[DFT (r2SCAN)] theta-aluminum oxide (C2/m): atomic volume = 9.4 Å³ per atom [experiment: volume 9.37 Å³/atom (diffraction)]
[DFT (r2SCAN)] Ac4OsCI2 (P-3m1): atomic volume = 33.5 Å³ per atom
[optB86b-vdW] RuOsTe2S2 (Pc): atomic volume = 18.6 Å³ per atom
[rev-vdW-DF2] laughing gas (Pnma): atomic volume = 16.0 Å³ per atom
[DFT (r2SCAN)] Sc2ReTc3 (P63/mmc): atomic volume = 16.9 Å³ per atom
[DFT (r2SCAN)] KNa5(PO4)2 (P21): atomic volume = 13.7 Å³ per atom
[hybrid DFT (HSE06)] Ba2ZnN2 (I4/mmm): atomic volume = 22.5 Å³ per atom [experiment: volume 22.51 Å³/atom (diffraction)]
[DFT (r2SCAN)] Cu3Si2 (R-3m): atomic volume = 12.2 Å³ per atom